Simulation summary

## monoclinic Sb4Se3SI4 in Pm, +2% [100] uniaxial strain, lateral dimensions fixed
PET-OMAD-S+D3(BJ) (machine-learned potential) results
elastic strain energy: 1.515 meV/atom
longitudinal stress in uniaxial tension (+) or compression (−): 0.846 GPa

## Ru in Fm-3m
DFT (PBE) results
density of states at the Fermi level: 1.125 states/eV per atom
mean Fermi velocity ⟨v_F⟩: 6.555 10⁵ m/s

## rhombohedral Sn2NaAs2 in R-3m
LAK results
remark: doubtful: it includes the strain energy of another functional's geometry
formation energy from the elements: -0.2 eV per atom

## trigonal PbSi5C4Ge2 in P3m1
SevenNet-0 (machine-learned potential) results
remark: without LO-TO splitting
highest Γ-point phonon frequency: 830 cm^-1

## monoclinic Cu5YBa2S6 in C2/m, -0.75% isotropic strain within the (100) plane
DFT (PBE) results
volume: 20 Å3/atom

## Ta2NiS5 in Cmcm, +1% biaxial strain in the (010) plane
PBE+D3(BJ) results
remark: doubtful: the k-mesh, or the interpolation on it, may be too coarse
lowest optical phonon frequency at Γ (imaginary shown as negative): -180.7 cm^-1

## orthorhombic CuMg2O3 in Immm
DFT (PBEsol) results
magnetic moment: 0.1 μB per atom

## cubic AlSc3Si in Pm-3m
DFT (PBE) results
polycrystalline longitudinal elastic wave velocity v_l: 6.716 km/s
transverse sound velocity v_t of the polycrystalline aggregate: 3.972 km/s
θ_D from elastic constants: 450.6 K

## rhombohedral Ga3PO7 in R3m, +3% isotropic strain within the (0001) plane
GFN1-xTB (tight binding) results
volume: 12 Å3/atom
experiment: unstrained Ga3PO7 (R3m): volume = 11.06 Å³/atom (293 K, diffraction)

## monoclinic ordered PbCdS1.75Se0.25 in Cm, +2.4% [001] uniaxial strain
PBE0@PBE results
theoretical smallest direct gap: 3.072 eV

## SnPtS2Se2, sheet
rev-vdW-DF2 results
average electron effective mass: 0.51 m0

## tetragonal InTi in P4/mmm
DFT (PBE) results
volume: 19 Å3/atom

## monoclinic PdPt3GeSi3 in Pm, (100) in-plane biaxial strain of +3%, no out-of-plane cell relaxation
DFT (PBEsol) results
average DOS within approximately ±0.2 eV of the Fermi level: 0.281 states/eV per atom
elastic strain energy: 29.32 meV/atom
average in-plane stress (tensile positive): 10.06 GPa

## cubic LaAlO3 in Pm-3m, +2.25% biaxial strain in the (001) plane
GW (G₀W₀@PBE) results
theoretical smallest direct gap: 4.506 eV
experiment: unstrained LaAlO3 (R-3c): band gap = 5.6 eV (single crystal, optical measurement)

## spinel magnesium gallate, +2% isotropic strain within the (001) plane
DFT (PBE) results
D_calc: 4.927 g/cm3
mean nearest-neighbour distance: 2.005 Å
d_min(Ga–first shell): 2.005 Å
d_max from Ga to its first coordination shell: 2.051 Å
out-of-plane strain normal to (001): -2.420 %
experiment: unstrained MgGa2O4 (spinel, Fd-3m): density = 5.298 g/cm³ (X-ray density)

## rocksalt ytterbium monoselenide, +2% isotropic strain within the (001) plane
DFT (PBEsol) results
remark: 4f levels left out
elastic strain energy: 8.881 meV/atom
average in-plane stress (tensile positive): 2.798 GPa